Simulation summary

Task: estimate the PBE+SOC result for trigonal InAlP2 (P3m1, No. 156).
Answer: CBM effective mass 0.37 m₀

Q: What does WC give for cubic HfNiGe (F-43m, No. 216)?
A: The softest optical mode frequency at q = 0 (negative if unstable) is 198.3 1/cm.

Q: What does DFT-r2SCAN give for rhombohedral TiVC (R3m, No. 160)?
A: The ΔE_f is -0.63 eV/atom.

Task: estimate the DFT-PBEsol result for cubic Mg2AgRh (Fm-3m, No. 225).
Answer: mass density 6.779 g/cm^3, average nearest-neighbor distance 2.743 Å, cell length a 6.334 Å, average distance d_avg from Rh to the 8 nearest atoms 2.743 Å and average distance d_avg from Ag to the 8 nearest atoms 2.743 Å

Q: What does PBE+D3 give for CaF2 (Fm-3m) (+0.5% uniaxial strain along [001])?
A: The calculated smallest valence-to-conduction band gap at the same k-point is 7.413 eV.
In the lab, unstrained CaF2 (Fm-3m) shows a smallest direct gap of 12.1 eV (far-UV reflectance).

Q: What does GW (G0W0@PBE) give for hexagonal diamond Si (P63/mmc) (+2.25% shear strain between [1-100] and [11-20])?
A: The calculated band gap is 0.64 eV.
As measured, unstrained Si (4-layer polytype, P63/mmc) has a band gap of 1.2 eV (optical transmission).

Task: estimate the DFT-PBEsol result for CsCl-type LiAg (Pm-3m).
Answer: electron-phonon resistivity at 300 K 7.4 μΩ·cm

Q: What does PBEsol on HSE06 bands + SOC give for T2-MgAl2C2 (P-3m1, No. 164) (-0.8% biaxial strain in the (11-20) plane)?
A: The μ_n (directional avg., T = 300 K) is 247.8 cm²/(V s), the mean μ_e in the strained plane at 300 K is 212.9 cm²/(V s), the 300 K electron mobility, perpendicular to the plane of strain is 317.5 cm²/(V s), the 300 K hole mobility μ_p, avg. over crystal directions is 60.18 cm²/(V s), the μ_p (∥ strained plane, avg., 300 K) is 79.62 cm²/(V s) and the mobility of holes along the normal to the strained plane at T = 300 K is 21.29 cm²/(V s).